Simulation summary

rev-vdW-DF2 gives PbC2O4 in P-1 (+1% biaxial strain in the (001) plane) a calculated minimum vertical band gap of 2.728 eV.
hybrid DFT (HSE06) gives scandium tantalate (ScTaO$_{4}$) in P2$_{1}$, no. 4 (+3% (100) biaxial strain) a calculated minimum vertical band gap of 4.703 eV.
DFT (PBEsol) predicts that Ba$_{8}$Sb$_{4}$OH$_{2}$ in I4/mmm, no. 139 (+2.4% (001) biaxial strain) has a calculated minimum vertical band gap of 0.569 eV.
PBE+D3 predicts that AgNO3 in R3c (+2% uniaxial strain along [0001]) has a calculated minimum vertical band gap of 1.639 eV.
HSE06@PBE predicts that HfSSe in P3m1 (+1.5% uniaxial strain along [1-100], other dimensions held) has a calculated minimum vertical band gap of 2.457 eV.
GW (G₀W₀@PBE) gives YScInN3 in Imm2 a calculated minimum vertical band gap of 2.400 eV.
rSCAN predicts that W$_{3}$MoSe$_{6}$Te$_{2}$ in Pmm2, no. 25 (under +5.4% shear between [010] and [001]) has a calculated minimum vertical band gap of 1.070 eV.
HSE06@PBE predicts that In$_{8}$Te$_{2}$Se$_{3}$S$_{3}$ in P3m1, no. 156 has a calculated minimum vertical band gap of 0.711 eV.
LDA (VWN) predicts that ZrSn$_{4}$S$_{10}$ in P$\bar{3}$m1, no. 164 has a calculated minimum vertical band gap of 1.292 eV.
When BiTeCl (P63mc) is measured, the band gap is 0.77 eV (an absorption edge that doping may raise slightly, at 5 K, by infrared transmission, on thin flakes). HSE06@PBE predicts that bismuth tellurochloride (BiTeCl) in P6$_{3}$mc, no. 186 has a calculated minimum vertical band gap of 1.718 eV.
HSE06@PBE predicts that In2Au2O3S3 in C2 (-2% biaxial strain in the (100) plane) has a calculated minimum vertical band gap of 1.750 eV.
rev-vdW-DF2 predicts that Tl2ClI in Amm2 has a calculated minimum vertical band gap of 1.581 eV.